Ba3Br2F4 (I4/mmm) by PBE0 → enthalpy of formation -3.57 eV/atom
K2NiFeO4 (I-4) by r2SCAN+U → enthalpy of formation -1.50 eV/atom
CrSi2-type WAl2 (P6222) by DFT-PBE → enthalpy of formation -0.02 eV/atom
ZrFe4P2 (P42/mnm), NSP calculation by DFT (r2SCAN) → enthalpy of formation -0.43 eV/atom
tungsten(IV) selenide (C2/m) by DFT-PBE → enthalpy of formation -0.47 eV/atom [lab value: WSe2 (P63/mmc): formation enthalpy -190 kJ/mol (at 298 K)]
HgPdO3 (Cmmm) by DFT (r2SCAN) → enthalpy of formation -0.38 eV/atom
Mg4Ir7As6 (Im-3m) by DFT (r2SCAN) → enthalpy of formation -0.50 eV/atom
VPO4·H2O (C2/c) by r2SCAN+rVV10 → enthalpy of formation -2.11 eV/atom
KPdCrF6 (R-3m) by r2SCAN+U → enthalpy of formation -2.48 eV/atom
Sr2Mn3As2O2 (I4/mmm) by r2SCAN+rVV10 → enthalpy of formation -1.70 eV/atom
AsSeI (P21/c) by r2SCAN+D4 → enthalpy of formation -0.18 eV/atom
Al2PbAs2S (R3m) by DFT (r2SCAN) → enthalpy of formation -0.61 eV/atom
K2RhAs2 (Cmcm) by DFT-PBEsol → enthalpy of formation -0.38 eV/atom
KNi2AlO6 (P63/mcm) by r2SCAN+rVV10 → enthalpy of formation -1.77 eV/atom
TlCrO2 (P21/m) by r2SCAN+rVV10 → enthalpy of formation -1.83 eV/atom
PbCuO2 (Pmma) by DFT (r2SCAN) → enthalpy of formation -0.87 eV/atom
NaZnSi3 (I4mm) by DFT (r2SCAN) → enthalpy of formation 0.10 eV/atom
Rb2Mn5S6 (F222) by DFT-PBE → enthalpy of formation -0.87 eV/atom
KMnCrF6 (F-43m) by r2SCAN+U → enthalpy of formation -3.06 eV/atom
Ag2BiCu2Pd2O8 (Fmmm) by DFT (r2SCAN) → enthalpy of formation -0.61 eV/atom
NaFe2F6 (P1) by r2SCAN+U → enthalpy of formation -2.67 eV/atom
BeSO4·H2O (Cc) by DFT-PBE → enthalpy of formation -1.54 eV/atom [lab value: BeSO4(H2O) (phase not stated): formation enthalpy -361 kcal/mol (298 K)]
silver iron disulfide (Pmc21) by r2SCAN+rVV10 → enthalpy of formation -0.41 eV/atom
Y2MgRu3 (R-3m) by DFT (r2SCAN) → enthalpy of formation -0.22 eV/atom
LiCr2VO6 (R3) by DFT-PBE → enthalpy of formation -2.12 eV/atom
CdCr2TiO6 (R3) by r2SCAN+U → enthalpy of formation -2.42 eV/atom
CsCrBr2Cl (P4/mmm) by r2SCAN+rVV10 → enthalpy of formation -1.60 eV/atom
Rb2LiTc2O8 (C2) by DFT (r2SCAN) → enthalpy of formation -1.81 eV/atom
MnBe3 (Cmmm) by DFT-PBE → enthalpy of formation 0.06 eV/atom
Na4Fe3O8 (P212121) by r2SCAN+U → enthalpy of formation -1.56 eV/atom
VMnNi6 (Fm-3m) by r2SCAN+rVV10 → enthalpy of formation -0.17 eV/atom
Cs4MgBi2 (R-3m) by DFT (r2SCAN) → enthalpy of formation -0.51 eV/atom